Formula; Symmetry; experiment; Functional; Remark; Mean atomic volume [A^3/atom]
Mg2CdZnO4; Amm2; -; r2SCAN meta-GGA; -; 13.4
tetragonal O3W; P4/nmm; volume 13.83 Å³/atom (diffraction); DFT-LDA; -; 13.6
hexagonal GaP; -; GaP (F-43m): volume 20.24 Å³/atom (diffraction); DFT (PBEsol); -; 20.1
Ge6MoW2; C222; -; PW91; -; 15.6
AuCuSn2; P-3m1; -; DFT (PBEsol); -; 20.3
AlO4ScZn; R3m; -; DFT-LDA; -; 10.5
Cu2SnS3; Cc; volume 20.11 Å³/atom (diffraction); DFT (PBEsol); -; 19.5
Ge2PbSi; Pmm2; -; PET-OMAD-S (machine-learned potential); -; 26.0
HfSe3TeZr; Pm; -; PBE+D3(BJ); -; 25.6
BiS3Sb; Cm; -; PBE+D3(BJ); -; 24.2
Al6O; R-3m; -; r2SCAN meta-GGA; -; 21.5
α-quartz O2Si; P3_221; volume 12.58 Å³/atom (diffraction); PET-OMat-S (machine-learned potential); -; 13.3
AlAsGaP; Cm; -; GFN1-xTB (tight binding); -; 22.2
ordered Si0.5Ge0.5C; P4/mmm; -; DFT (PBE); -; 9.5
rock-salt CrN; Fm-3m; volume 8.92 Å³/atom (diffraction); PET-OMat-S (machine-learned potential); not the ground state; 8.8
galena (PbS); Fm-3m; volume 25.98 Å³/atom (200 K, diffraction); PW91; -; 27.0
ordered AlP0.75As0.25; R3m; -; DFT (PBE); -; 21.5
Cl3CrCs; C2/m; Cl3CrCs (P63mc): volume 28.38 Å³/atom (diffraction); DFT (PBEsol); not the ground state; 27.0
As2SrZn2; P-3m1; -; PW91; -; 23.0
FeMnNi2; P4/mmm; -; MEAM (force field); doubtful: it relaxed to a cell whose proportions differ from the given one's by over 8%; 11.6
1T-HfS2; P-3m1; -; rev-vdW-DF2; -; 21.5
AsIn3P2; Cm; -; DFT (PBE); -; 27.7
theta-Al2O3; -; volume 9.37 Å³/atom (diffraction); DFT (PBE); -; 9.6
Ba2ZrPbO6; P4/mmm; -; DFT (PBEsol); -; 15.2